DFT results

We ran DFT-PBEsol on Al2AgLiTe2Se2 in No. 5 and found that its bulk modulus B is 43 GPa.
We ran DFT-r2SCAN on In3Mg in No. 139 (fixed TiIn3 cell) and found that its average distance from each atom to its closest neighbor is 2.960 Å and its average distance from the Mg site to its 12 nearest neighbors is 3.109 Å.
When InZr2 in No. 139 is calculated with DFT (LDA) (remark: without LO-TO splitting), the top zone-centre optical mode is 180 cm^-1.
When NbHf3C2Si2 in No. 156 is calculated with DFT-r2SCAN, the length of lattice vector a is 3.246 Å, the c-axis lattice parameter is 13.17 Å, the density ρ is 9.789 g cm⁻³ and the average distance from each atom to its closest neighbor is 2.378 Å.
We ran DFT-r2SCAN on Mn2ZrO6 in No. 162 (remark: not the ground state) and found that its total magnetic moment per atom is 0.7 μB per atom.
We ran DFT-HSE06 on Ca2BaO3 in No. 71 and found that its density ρ is 4.341 g cm⁻³, its average distance from each atom to its closest neighbor is 2.384 Å, its length of lattice vector a is 3.645 Å, its b is 4.660 Å, its c-axis lattice parameter is 11.96 Å and its average distance from the Ca site to its 5 nearest neighbors is 2.309 Å.
We ran OFR2 on NiPt2W in No. 139 and found that its DOS within ~0.2 eV of E_F is 0.680 states/eV per atom and its Fermi velocity averaged over the Fermi surface is 3.519 10⁵ m/s.
We ran DFT-PBEsol on AuLaS2O in No. 4 and found that its bulk modulus B is 56 GPa.
When MgGa2O4 in Cmcm is calculated with MACE-MPA-0 (machine-learned potential), the volume is 10 Å3/atom.
When dititanium oxide (Ti2O) in No. 136 (fixed Zr2O cell) is calculated with DFT-HSE06, the calculated VBM–CBM gap is 0.0 eV.
When Zn2IrSr in No. 160 (-4.5% equibiaxial strain in (0001)) is calculated with DFT-r2SCAN, the length of lattice vector a is 4.160 Å, the c-axis lattice parameter is 16.68 Å, the density ρ is 8.183 g cm⁻³, the average distance from each atom to its closest neighbor is 2.648 Å, the shortest Sr–neighbor distance in the first coordination shell is 3.221 Å and the longest Sr–neighbour distance in the first coordination sphere is 3.352 Å.
We ran DFT-HSE06 on ordered CsSr0.5Ca0.5Br3 in No. 225 and found that its volume is 40 Å3/atom.
When AuAsO4 in No. 15 is calculated with DFT-PBEsol (remark: doubtful: it relaxed to a cell whose proportions differ from the given one's by over 8%; without LO-TO splitting), the top zone-centre optical mode is 832 cm^-1.
We ran DFT-r2SCAN on In2MgSr in No. 225 and found that its density ρ is 5.145 g cm⁻³, its average distance from each atom to its closest neighbor is 3.296 Å, its length of lattice vector a is 7.611 Å and its average distance from the Sr site to its 8 nearest neighbors is 3.296 Å.
We ran DFT-r2SCAN on Sn3VO8 in No. 71 (remark: doubtful) and found that its hole effective mass (harmonic mean over directions) is 3.156 m_e.
When ordered SnSe0.5S1.5 in No. 166 (-2.4% equibiaxial strain in (0001)) is calculated with DD-r²SCANH, the calculated minimum direct band gap is 1.895 eV.
We ran DFT-r2SCAN on TaCsN2 in No. 227 (fixed CsVN2 cell) (remark: without LO-TO splitting) and found that its top zone-centre optical mode is 1454 cm^-1.
We ran DFT-HSE06 on Cu2HgSnS4 in I-42m and found that its calculated VBM–CBM gap is 0.7 eV. Experimentally, it has an optical gap of 0.9 eV (at an unstated temperature).
We ran WC on Al4V2Sc in No. 139 and found that its DOS within ~0.2 eV of E_F is 0.519 states/eV per atom.
When Sn2CuCo in No. 164 is calculated with DFT-r2SCAN, the DOS within ~0.2 eV of E_F is 0.593 states/eV per atom, the Fermi velocity averaged over the Fermi surface is 5.827 10⁵ m/s, the direction-averaged Drude plasma frequency is 5.976 eV, the ω_p (basal plane) is 6.702 eV, the unscreened plasma frequency along c is 4.158 eV and the direction-averaged ρλ is 9.312 10⁻¹⁶ Ω m².
When Mg6SSe2Te3 in No. 6 (+2.4% equibiaxial strain in (100)) is calculated with PBE0, the calculated VBM–CBM gap is 3.5 eV.
We ran DFT-PBEsol on AgSO3 in P21/m and found that its bulk modulus B is 51 GPa.
We ran DFT-r2SCAN on Mo3V in No. 71 and found that its volume is 15 Å3/atom.
We ran DFT-HSE06 on CsRbK4Te2H2 in I4/mmm (remark: doubtful: it includes the strain energy of another functional's geometry) and found that its energy of mixing ΔE_mix (reference states: RbK2TeH and CsK2TeH, both in space group P4/mmm) is 0.223 meV per atom.